First-principles data

According to PBE+D3(BJ), a 2D form of Hf2ZrS4Se2 (C2/m) (1 layer) has a cleaving energy of 0.40 J/m2.

At the PBE0@PBE level, the neutral N self-interstitial in GeSi5N8 (Pm) (28-atom cell) (remark: doubtful) shows a calculated largest Eg near the Fermi energy of 2.926 eV.

According to SevenNet-l3i5 (machine-learned potential), a neutral Si-on-Ge antisite (site 1 of 5) in SiGe (P1) (30-atom cell, Si-rich) has a ΔEf of 0.04 eV.

When CdTe (P63mc) is measured, the band gap is 1.47 eV (film, UV-Vis absorption). According to GGA-PBE, a (10-10)-oriented hexagonal cadmium telluride surface (P63mc) (3.9 Å film) has a calculated minimum direct band gap of 1.825 eV.

According to GGA-PBEsol, a (10-10)-oriented CsRbCl2 surface (P-3m1) (8.0 Å film) has a mean nearest-neighbor separation of 3.198 Å, a film thickness measured between the outermost atomic centers of 5.947 Å and a smallest interatomic separation of 3.132 Å.

At the PET-OMat-S (machine-learned potential) level, As substituting for C (site 2 of 6) in ZrSiC2 (P3m1) (1 in 24) shows a substitutional energy of -0.06 eV.

At the GGA-PBE level, the (010) face of zirconium germanate (ZrGeO4) (Cmmm) (13.4 Å film) shows a conduction band minimum below the vacuum level of 6.31 eV.

At the HSE level, a (11-20)-oriented In2GaPAs2 surface (P3m1) (8.4 Å film) shows a calculated minimum direct band gap of 1.673 eV.